Calculated properties

DFT-PBEsol predicts that ordered ZnS0.2Se0.4Te0.4 (space group Imm2) (under uniaxial strain of -1.6% in the [100] direction) has an effective mass of electrons of 0.10 m_0.
PBE+D3(BJ) predicts that CsRbBr2 (space group P4/mmm) (on the lattice of CsRbCl2) has an effective mass of electrons of 0.34 m_0.
PBE+D3 predicts that Ag3PO3 (space group R3c) has an effective mass of electrons of 0.52 m_0.
DFT-r2SCAN gives AlGaO3 (space group Pnma) an effective mass of electrons of 0.31 m_0.
DFT-PBE gives Zn3InGaO6 (space group R3m) an effective mass of electrons of 0.17 m_0. Experimentally, Zn3InGaO6 (R-3m) has an electron mass of 0.2 m_e (Seebeck coefficient against carrier density).
LDA+SOC predicts that bismuth scandium oxide (space group R3c) (-1.5% isotropic strain within the (0001) plane) has an effective mass of electrons of 0.83 m_0.
DFT-PBE gives ordered In0.25Ga0.25Al0.5Sb (space group Pmm2) (remark: doubtful) an effective mass of electrons of 0.13 m_0.
DFT (LDA) gives ScGe2SbTe5 (space group P3m1) (+2.4% isotropic strain within the (0001) plane) (remark: doubtful: the gap is so narrow that the bands may be inverted) an effective mass of electrons of 0.40 m_0.
DFT-PBEsol gives In4GaAlP6 (space group Cm) an effective mass of electrons of 0.09 m_0.
DFT-PBE gives Ag2InGaS4 (space group I-4) (+1.8% shear strain between [001] and [100]) an effective mass of electrons of 0.11 m_0.
GLLB-SC gives ordered Cd0.5Hg0.5Br2 (space group C2/m) (using the CdHgCl4 cell parameters) (remark: doubtful) an effective mass of electrons of 0.28 m_0.
DFT-PBEsol predicts that YSc2In2N5 (space group Amm2) has an effective mass of electrons of 0.28 m_0.
DFT-PBEsol predicts that titanium orthosilicate (space group Cmmm) has an effective mass of electrons of 0.78 m_0.
DFT-r2SCAN gives HfZr2SiO8 (space group C222) an effective mass of electrons of 0.94 m_0.
r2SCAN+D3(BJ) gives CuBiTeCl2 (space group Cmcm) an effective mass of electrons of 0.38 m_0.
PBE+D3(BJ) predicts that ordered In0.75Ga0.25Se0.5S0.5 (space group P3m1) has an effective mass of electrons of 0.11 m_0.
DFT-r2SCAN predicts that tungstic oxide (space group P-42_1m) (+1.2% isotropic strain within the (001) plane) (remark: doubtful) has an effective mass of electrons of 0.43 m_0. As measured, unstrained WO3 (P21/c) has an electron mass of 0.9 m_e (298 K, approximate value).
PW91 predicts that a 2D sheet of YTeI (using the BiTeI cell parameters) has an effective mass of electrons of 0.75 m_0.
DFT-r2SCAN predicts that GeSe2 (space group I-42d) (remark: doubtful) has an effective mass of electrons of 0.83 m_0.
DFT-PBE gives InAlO3 (space group P63/mmc) an effective mass of electrons of 0.26 m_0.
DFT-PBEsol predicts that tetragonal rutile tin(IV) oxide has an effective mass of electrons of 0.18 m_0. In the lab, it shows an electron mass of 0.3 m_e (density-of-states).
DFT-PBE gives MgCdZnO3 (space group P3m1) (+1.5% axial strain along [1-100] at fixed cross-section) an effective mass of electrons of 0.19 m_0.
DFT-PBEsol predicts that ordered Cs0.5Rb0.5Ag2I3 (space group Amm2) (under uniaxial strain of +2.4% in the [010] direction) has an effective mass of electrons of 0.26 m_0.
DFT-r2SCAN predicts that zirconium(IV) silicate (space group P4/nbm) ([100], [001] shear strain component = +1.5%) (remark: doubtful) has an effective mass of electrons of 2.06 m_0.
PBE+D3(BJ) predicts that gamma-InSe (space group R3m) (remark: doubtful: the gap is so narrow that the bands may be inverted) has an effective mass of electrons of 0.06 m_0. In experiments on it, the electron mass is 0.141 m_e (γ, in the basal plane, cyclotron resonance).
DFT-PBE gives ordered GeS0.4Se0.6 (space group R-3m) (using the Sn5S2Se3 cell parameters) (remark: doubtful) an effective mass of electrons of 0.15 m_0.
PW91 gives ordered AlP0.4As0.4Sb0.2 (space group I-4m2) (using the Ga5P2As2Sb cell parameters) an effective mass of electrons of 0.36 m_0.
DFT (LDA) gives MgAl2S2Se2 (space group R-3m) (-2.4% isotropic strain within the (0001) plane) an effective mass of electrons of 0.42 m_0.
GLLB-SC predicts that ordered W0.5Mo0.5O3 (space group Amm2) (remark: doubtful) has an effective mass of electrons of 0.59 m_0.
optB88-vdW predicts that SbPO5 (space group C2/c) ([010], [100] shear strain component = +2.4%) has an effective mass of electrons of 0.65 m_0.
DFT-PBE predicts that cubic lead hafnium oxide has an effective mass of electrons of 0.28 m_0.
DFT-PBEsol gives NaFeZr2O6 (space group Amm2) (remark: not the ground state; doubtful) an effective mass of electrons of 4.19 m_0.